First-principles data

wurtzite-derived Zn2PN3
functional: HSE
calculated smallest direct band-gap energy E_g,dir: 4.97 eV

wurtzite gallium phosphide
functional: HSE
calculated smallest direct band-gap energy E_g,dir: 2.17 eV
experimental value: GaP (P63mc): band gap = 2.19 eV (nanostructure, film, 10 K, photoluminescence excitation)

K2Ni3Se4 (Fmmm)
functional: HSE
calculated smallest direct band-gap energy E_g,dir: 1.90 eV

BaThO3 (I4/mcm)
functional: HSE
calculated smallest direct band-gap energy E_g,dir: 5.07 eV

RbRaTeI (F-43m)
functional: r²SCAN
calculated smallest direct band-gap energy E_g,dir: 2.89 eV

CsMnCr(CN)6 (F-43m)
functional: r²SCAN
calculated smallest direct band-gap energy E_g,dir: 1.21 eV

RhSbO4 (I41md)
functional: HSE
calculated smallest direct band-gap energy E_g,dir: 2.18 eV

SrAg2GeSe4 (I222)
functional: HSEsol
calculated smallest direct band-gap energy E_g,dir: 0.73 eV
volumetric mass density: 5.77 g/cm3
formation energy with respect to competing phases: -9 meV per atom

DyMoO4Cl (C2/m)
functional: HSE
remark: 4f levels left out
calculated smallest direct band-gap energy E_g,dir: 4.22 eV

LiBeGeO3 (P-1)
functional: HSE
calculated smallest direct band-gap energy E_g,dir: 5.51 eV
volumetric mass density: 3.44 g/cm3
formation energy with respect to competing phases: 36 meV per atom

CsAuBrCl2 (I4/mmm)
functional: HSE
calculated smallest direct band-gap energy E_g,dir: 1.14 eV
calculated energy gap including spin-orbit interaction: 1.08 eV

Na6Ru3O10 (C2)
functional: r²SCAN
calculated smallest direct band-gap energy E_g,dir: 0.39 eV

CdNi2TeO6 (R3)
functional: r²SCAN+U
calculated smallest direct band-gap energy E_g,dir: 2.03 eV

CoO (cobalt(II) oxide) (P63/mmc)
functional: HSE
calculated smallest direct band-gap energy E_g,dir: 3.72 eV
volumetric mass density: 6.46 g/cm3
experimental value: CoO (Fm-3m): density = 6.46 g/cm³

Na2BiO2Cl (P-1)
functional: HSE06+D3
calculated smallest direct band-gap energy E_g,dir: 3.12 eV
volumetric mass density: 5.17 g/cm3

KLu(SO4)2 (C2)
functional: HSE
calculated smallest direct band-gap energy E_g,dir: 8.11 eV